Q: What does DFT (LDA) give for LaMgAsO (P4/nmm)?
A: The mean atomic volume is 19.5 Å^3/atom.

As measured, ZnC4H4O4 (C2) has a volume of 10.35 Å³/atom (293 K, diffraction).
Q: What does DFT-PBEsol give for ZnC4H4O4 (C2)?
A: The mean atomic volume is 10.7 Å^3/atom.

Task: estimate the PET-OMAD-S (machine-learned potential) result for NaLiBe2Sb2 (P-3m1).
Answer: mean atomic volume 19.4 Å^3/atom

Task: estimate the Stillinger-Weber (force field) result for CdHgZn2S4 (Amm2).
Answer: mean atomic volume 22.2 Å^3/atom

In the lab, PdSe2 (Pbca) shows a volume of 21.20 Å³/atom (diffraction).
Q: What does r2SCAN+rVV10 give for 1T-PdSe2?
A: The mean atomic volume is 19.9 Å^3/atom.

Task: estimate the DFT-PBEsol result for Cs2MgC2O6 (R-3m) (remark: doubtful: it relaxed to a cell whose proportions differ from the given one's by over 8%).
Answer: mean atomic volume 15.4 Å^3/atom

Task: estimate the BEEF-vdW result for K2LiScI3Br3 (Cm).
Answer: mean atomic volume 35.1 Å^3/atom

Q: What does r2SCAN+rVV10 give for Cu2HgTiS4 (I-42m)?
A: The mean atomic volume is 20.0 Å^3/atom.

Q: What does DFT-r2SCAN give for SrPtCu4 (P-6m2)?
A: The mean atomic volume is 16.2 Å^3/atom.

Q: What does DFT-HSE06 give for CdSnSiO5 (C2/c) (at 4 GPa)?
A: The mean atomic volume is 11.9 Å^3/atom.

Q: What does DFT-HSE06 give for TaIr5 (Cmmm)?
A: The mean atomic volume is 14.5 Å^3/atom.

Q: What does DFT-HSE06 give for Y2ScRh3Ni3In3 (Imm2) (-0.5% biaxial strain in the (010) plane)?
A: The mean atomic volume is 16.9 Å^3/atom.